O3-NaTiO2 by PBE => lattice parameter a 3.009 Å, length of lattice vector c 16.57 Å [experimental value: a = 3.037, c = 16.26 Å (powder XRD)]
InGaAl2N4 (space group P-42m, tetragonal), Zn at the Al position (Zn_Al), dopant: Zn, 25% by PBE => lattice parameter a 4.647 Å, length of lattice vector c 4.584 Å, average of the 4 shortest interatomic distances from the doping site 2.037 Å, change in cell volume per atom 1.935 %
CsCl-type CoFe, Ni at the Co position (Ni_Co), 1 out of 16 by PBE => lattice parameter a 2.842 Å, average of the 8 shortest interatomic distances from the doping site 2.479 Å, change in cell volume per atom 0.043 %
Sb2SeSTe (space group P2/m, monoclinic), Ge at the Sb position (Ge_Sb) (next to 2 S, 1 Se and 3 Te), 1 out of 16 by PBE+D3(BJ) => lattice parameter a 7.013 Å, b-axis lattice constant 4.029 Å, length of lattice vector c 9.702 Å, average of the 6 shortest interatomic distances from the doping site 2.861 Å, change in cell volume per atom -1.605 %
Sc4InN5 (space group R-3m, rhombohedral) by LDA => lattice parameter a 3.173 Å, length of lattice vector c 38.51 Å
PtPdTe4 (space group P21/c, monoclinic) by PBEsol => lattice parameter a 6.585 Å, b-axis lattice constant 6.576 Å, length of lattice vector c 6.556 Å, mass density 9.499 g/cm³, nearest-neighbor distance averaged over all atoms 2.701 Å, β angle of the conventional unit cell 90.80 deg
BaSrPt2Sb6 (space group C2) by PBE => lattice parameter a 7.472 Å, b-axis lattice constant 10.09 Å, length of lattice vector c 7.490 Å
AgInSe2 (space group P4/nmm) by PBEsol => lattice parameter a 3.923 Å, length of lattice vector c 11.37 Å, mass density 7.223 g/cm³, nearest-neighbor distance averaged over all atoms 2.731 Å, minimum distance between any two atoms 2.681 Å [experimental value: AgInSe2 (chalcopyrite, I-42d): density = 5.81 g/cm³ (X-ray)]
CaPd2P2 (space group I4/mmm, tetragonal) by r2SCAN => lattice parameter a 4.149 Å, length of lattice vector c 9.695 Å [experimental value: a = 4.138 Å (powder X-ray diffraction)]
Nb by PBE => lattice parameter a 3.306 Å, mass density 8.542 g/cm³, nearest-neighbor distance averaged over all atoms 2.863 Å, minimum distance between any two atoms 2.863 Å [experimental value: a = 3.3 Å (body-centred cubic, 300 K, X-ray diffraction), density = 8.5 g/cm³ (298 K)]
Zr2TiSiO8 (space group I-4m2), Nb substituting for Zr (site 1 of 2), 1 in 6 by PBE => lattice parameter a 6.752 Å, length of lattice vector c 6.212 Å, average of the 8 shortest interatomic distances from the doping site 2.187 Å, change in cell volume per atom -0.707 %
HfNbSi2O8 (space group I-4m2, tetragonal), In at the Si position (In_Si) (site 1 of 2), 1 out of 6 by PBE => lattice parameter a 6.618 Å, length of lattice vector c 6.170 Å, average of the 4 shortest interatomic distances from the doping site 1.964 Å, change in cell volume per atom 3.268 %
WZrS2Te2 (space group P-6m2), Sb substituting for Te, 1 in 8 by rVV10 => lattice parameter a 3.586 Å, length of lattice vector c 13.13 Å, average of the 3 shortest interatomic distances from the doping site 2.815 Å, change in cell volume per atom -0.564 %
FeTeS (space group Pmn21) by PBEsol => lattice parameter a 3.614 Å, b-axis lattice constant 4.773 Å, length of lattice vector c 5.776 Å, mass density 7.184 g/cm³, nearest-neighbor distance averaged over all atoms 2.332 Å, minimum distance between any two atoms 2.271 Å
Pt2Al3 (space group P-3m1), under -0.8% of biaxial strain in the (0001) plane by PBEsol => lattice parameter a 4.174 Å, length of lattice vector c 5.209 Å [experimental value: unstrained Pt2Al3 (Ni2Al3 type, P-3m1): a = 4.208, c = 5.172 Å]
Ga2Al4As2PSb3 (space group Pm), Si substituting for Ga (next to 1 As, 1 P and 2 Sb), 1 in 4 by PBEsol => lattice parameter a 7.235 Å, b-axis lattice constant 4.151 Å, length of lattice vector c 10.10 Å, average of the 4 shortest interatomic distances from the doping site 2.484 Å, change in cell volume per atom -0.103 %